DFT results

Ba$_2$NiGe in Cm, No. 8; LDA; density of electronic states g(E) within roughly 0.4 eV on either side of the Fermi level: 0.834 states/eV per atom
Sc$_2$NiZn in P4/mmm, No. 123; AM05; density of electronic states g(E) within roughly 0.4 eV on either side of the Fermi level: 0.720 states/eV per atom
KS8 in I-4m2; GGA-PBEsol; density of electronic states g(E) within roughly 0.4 eV on either side of the Fermi level: 0.388 states/eV per atom
monoclinic Hg₄Mg₂TeSSe₄ in C2/m; LDA (remark: doubtful: the cell isn't fully relaxed); density of electronic states g(E) within roughly 0.4 eV on either side of the Fermi level: 0.331 states/eV per atom
Hf$_2$ZrGa$_3$Al$_6$ in Fmmm, No. 69, at 4 gigapascals; GGA-PBEsol; density of electronic states g(E) within roughly 0.4 eV on either side of the Fermi level: 0.307 states/eV per atom
CrNi$_4$ in I4/m, No. 87; r²SCAN; density of electronic states g(E) within roughly 0.4 eV on either side of the Fermi level: 1.272 states/eV per atom; max. Γ phonon freq. (computed cell): 292.1 cm-1
Mg3Al in Fmmm; LDA; density of electronic states g(E) within roughly 0.4 eV on either side of the Fermi level: 0.389 states/eV per atom
Al7P2N3Sb2 in R3m; HSE; density of electronic states g(E) within roughly 0.4 eV on either side of the Fermi level: 0.165 states/eV per atom
Ba$_2$Ga$_3$Si in P6/mmm, No. 191, under biaxial strain of -3% in the (11$\bar{2}$0) plane; rSCAN; density of electronic states g(E) within roughly 0.4 eV on either side of the Fermi level: 0.441 states/eV per atom
Ti2CuAl9 in P-3m1; r2SCAN+SOC; density of electronic states g(E) within roughly 0.4 eV on either side of the Fermi level: 0.385 states/eV per atom
Nb$_2$Mo$_2$VCr$_3$C$_4$ in I4mm, No. 107; GGA-PBEsol; density of electronic states g(E) within roughly 0.4 eV on either side of the Fermi level: 0.631 states/eV per atom; isotropic shear modulus μ (Hill approximation): 165.1 GPa; VRH Young's modulus: 414.9 GPa; max. Γ phonon freq. (computed cell): 709.3 cm-1; energy relative to the composition-weighted average of NbMoCr$_2$C$_2$ and NbMoV$_2$C$_2$ in their P4mm forms: -14.48 meV/atom; Poisson's ratio (Voigt–Reuss–Hill average): 0.256
Ta$_2$GaB in Cm, No. 8; HSE; density of electronic states g(E) within roughly 0.4 eV on either side of the Fermi level: 0.257 states/eV per atom
Sn4S5Te3 in P3m1; r2SCAN+SOC; density of electronic states g(E) within roughly 0.4 eV on either side of the Fermi level: 0.314 states/eV per atom
TiV$_3$Ru$_4$ in Im$\bar{3}$m, No. 229; r2SCAN+SOC (remark: doubtful: the cells may be in different spin or electronic states, so their differences needn't come from the stated change); density of electronic states g(E) within roughly 0.4 eV on either side of the Fermi level: 0.937 states/eV per atom
ScInBiO$_2$ in I4mm, No. 107; r²SCAN; density of electronic states g(E) within roughly 0.4 eV on either side of the Fermi level: 0.194 states/eV per atom; max. Γ phonon freq. (computed cell): 681.6 cm-1
FeCo3B2 in Fmm2; GGA-PBEsol; density of electronic states g(E) within roughly 0.4 eV on either side of the Fermi level: 0.965 states/eV per atom; degree of spin polarisation around E$_F$: -44.82 %; max. Γ phonon freq. (computed cell): 555.3 cm-1; largest single-site spin moment (m$_{max}$): 1.912 μB
PtF$_3$ in R$\bar{3}$c, No. 167; HSE (remark: doubtful: it relaxed to a cell whose proportions differ from the given one's by over 8%); density of electronic states g(E) within roughly 0.4 eV on either side of the Fermi level: 0.298 states/eV per atom
Sc2PdLi in Immm; LDA; density of electronic states g(E) within roughly 0.4 eV on either side of the Fermi level: 0.963 states/eV per atom
BaSr$_3$Ni$_4$Si$_4$ in I4mm, No. 107, at 4 gigapascals; N12; density of electronic states g(E) within roughly 0.4 eV on either side of the Fermi level: 0.688 states/eV per atom
FrPtO$_2$ in Cmcm, No. 63; r²SCAN; density of electronic states g(E) within roughly 0.4 eV on either side of the Fermi level: 0.517 states/eV per atom
MoSi$_5$C$_6$ in P3m1, No. 156; GFN1-xTB (tight binding); density of electronic states g(E) within roughly 0.4 eV on either side of the Fermi level: 0.263 states/eV per atom
MoGaSb in I4mm, No. 107; LDA; density of electronic states g(E) within roughly 0.4 eV on either side of the Fermi level: 0.273 states/eV per atom
MnPb$_2$ in I4/mcm, No. 140; r²SCAN (remark: not the ground state); density of electronic states g(E) within roughly 0.4 eV on either side of the Fermi level: 0.585 states/eV per atom; degree of spin polarisation around E$_F$: -33.31 %; max. Γ phonon freq. (computed cell): 171.3 cm-1; largest single-site spin moment (m$_{max}$): 4.220 μB
SrCaCoAl in Cm, No. 8; r²SCAN; density of electronic states g(E) within roughly 0.4 eV on either side of the Fermi level: 0.837 states/eV per atom; max. Γ phonon freq. (computed cell): 328.1 cm-1
La3MnN in P4/mmm; HSE; density of electronic states g(E) within roughly 0.4 eV on either side of the Fermi level: 0.614 states/eV per atom; degree of spin polarisation around E$_F$: -12.87 %; largest single-site spin moment (m$_{max}$): 4.746 μB
Nb$_3$Mo$_2$ in Fmmm, No. 69; r²SCAN; density of electronic states g(E) within roughly 0.4 eV on either side of the Fermi level: 0.834 states/eV per atom
Nb2Ta in C2/m; TM; density of electronic states g(E) within roughly 0.4 eV on either side of the Fermi level: 1.383 states/eV per atom
α-Sn; AM05+SOC; density of electronic states g(E) within roughly 0.4 eV on either side of the Fermi level: 0.087 states/eV per atom
AlB2-type MnB2 in P6/mmm, -0.75% uniaxial strain along [1-100]; EV93; density of electronic states g(E) within roughly 0.4 eV on either side of the Fermi level: 0.217 states/eV per atom; largest single-site spin moment (m$_{max}$): 2.627 μB [observed: unstrained MnB2 (P6/mmm): ordered moment = 2.6 μB (for Mn, 77 K)]
cubic ReO$_3$; r²SCAN; density of electronic states g(E) within roughly 0.4 eV on either side of the Fermi level: 0.213 states/eV per atom; orientationally averaged unscreened plasma frequency: 5.857 eV; (ρλ)_avg over directions: 13.00 10⁻¹⁶ Ω m² [observed: plasma energy = 5.5 eV]
TaV$_2$C$_3$ in P4/nmm, No. 129, lattice fixed to that of TaNb$_2$C$_3$; r²SCAN; density of electronic states g(E) within roughly 0.4 eV on either side of the Fermi level: 0.644 states/eV per atom
La$_6$As$_2$Se$_3$S in C2, No. 5; HSE; density of electronic states g(E) within roughly 0.4 eV on either side of the Fermi level: 0.381 states/eV per atom